At the DFT-PBE level, LiMgPtP [F-43m, No. 216] shows an average volume per atom of 14.6 Å^3/atom.

According to G0W0 from r2SCAN, BaSiS3 [P2_12_12_1, No. 19] (start: r²SCAN) has a lowest direct QP gap from one-shot GW starting from r2SCAN of 5.11 eV and a G₀W₀/r²SCAN gap difference Eg(direct) − Eg(fundamental) of 0.20 eV.

According to DFT-r2SCAN, PdF2 [Pbcn, No. 60] has a shear modulus of 20.8 GPa and a Young's modulus of elasticity of 58 GPa.

According to r2SCAN+U, K3NaFeCl6 [P2_1/m, No. 11] has an average volume per atom of 42.2 Å^3/atom. In experiments on K3NaFeCl6 (R-3c), the volume is 25.49 Å³/atom (10 K, diffraction).

At the DFT-r2SCAN level, NaAgO2 [C2/c, No. 15] shows a total magnetic moment per atom of 0.00 Bohr magnetons per atom.

At the r2SCAN+rVV10 level, In5SnSb3Te [P1, No. 1] shows a total magnetic moment per atom of 0.00 Bohr magnetons per atom.

At the DFT-r2SCAN level, Mn2MoAl [Fm-3m] shows a density ρ of 6.68 g/cm3, a cohesion energy of 4.06 eV per atom and a N(EF) of 0.408 per eV per atom.

At the DFT-r2SCAN level, Mo2Al3Si [C2, No. 5] shows a total magnetic moment per atom of 0.00 Bohr magnetons per atom.

According to PBEsol+DMFT at 600 K, paramagnetic, Cs2Ag2CrS4 [Ibam, No. 72] (double counting: following, kelvin: 600) has a maximum persistent local magnetic moment along one axis in the paramagnetic state (DMFT) of 2.1 μ_B and a maximum root-mean-square z component of the instantaneous local moment in DMFT of 2.56 μ_B.

At the DFT-r2SCAN level, Tm4SiC2 [Cmcm, No. 63] shows a formation energy from the elements of -0.62 eV per atom.

According to HSEsol, K2MgSiS4 [C2, No. 5] has a total magnetic moment per atom of 0.00 Bohr magnetons per atom.

According to DFT-r2SCAN, La3MnO [Pm-3m] has a total magnetic moment per atom of 0.79 Bohr magnetons per atom.

According to DFT-r2SCAN, ZrTiTaB6 [P-6m2, No. 187] has a bulk modulus of 272 GPa.

According to DFT-r2SCAN, NaBeN [Pnma, No. 62] has a formation energy from the elements of -0.71 eV per atom.

At the vdW-DF-cx level, BiTe [P-3m1] shows a density ρ of 8.23 g/cm3, a formation energy with respect to competing phases of 7 meV/atom and a N(EF) of 0.02 per eV per atom. Experiment gives it a density of 8.16 g/cm³ (tsumoite, measured specific gravity).

According to DFT-r2SCAN, CsIr2SbAs [P4/nmm, No. 129] has a shear modulus of 34 GPa and a Young's modulus of elasticity of 84 GPa.